Computed values

formula & space group & theory & volume per atom [Å³/atom] & experimental value \\
\hline
NaBO2 & R-3c & BEEF-vdW & 11 & volume = 11.08 Å³/atom (diffraction) \\
Cs2W3O12Te & P63 & MS2 & 16 & volume = 16.03 Å³/atom (296 K, diffraction) \\
β-Ag2Te & - & r2SCAN+D4 & 23 & volume = 22.56 Å³/atom (297 K, diffraction) \\
C15 Co2Zr & - & BLYP & 14 & volume = 13.89 Å³/atom (diffraction) \\
akimotoite (MgSiO3) & - & rVV10 & 9 & volume = 8.75 Å³/atom (diffraction) \\
zinc-blende CuCl & F-43m & BEEF-vdW & 21 & volume = 19.90 Å³/atom (diffraction) \\
TaCl4 & C2/m & DFT (PBEsol) & 27 & volume = 24.57 Å³/atom (diffraction) \\
vysotskite (PdS) & - & rev-vdW-DF2 & 17 & volume = 17.07 Å³/atom (diffraction) \\
WB4 & P63/mmc & rVV10 & 8 & - \\
KBiSe2 & R-3m & DFT-LDA & 29 & volume = 30.22 Å³/atom (298 K, diffraction) \\
AlSmO3 & Pnma & DFT (PBEsol) & 10 & volume = 10.46 Å³/atom (diffraction) \\
Ba4Cu3Ge20 & Pm-3n & PBE+D3 & 22 & volume = 22.53 Å³/atom (diffraction) \\